Simulation summary

When Ca4HIP2 in R-3m is calculated with MS-B86bl, the volume is 27.0 A^3/atom. We ran DFT-PBEsol on Ta3RuVN5 in P3m1 and found that its volume is 10.2 A^3/atom. We ran hybrid DFT (HSE06) on Au4Si in I-42m and found that its volume is 18.0 A^3/atom. Experimentally, Fe3Ga (Pm-3m) has a volume of 12.67 Å³/atom (diffraction). We ran DFT (LDA) on D019 Fe3Ga and found that its volume is 11.0 A^3/atom. When TiMo3N4 in P-3m1 is calculated with N12, the volume is 9.6 A^3/atom. When full-Heusler InNi2Zr is calculated with DFT (r2SCAN), the volume is 15.4 A^3/atom. When AgBaNaSe4V in I-4 is calculated with PET-OMat-S (machine-learned potential), the volume is 28.2 A^3/atom. When Al3IrLa in I4mm is calculated with SevenNet-0 (machine-learned potential) (remark: doubtful: it relaxed to a cell whose proportions differ from the given one's by over 8%), the volume is 20.6 A^3/atom.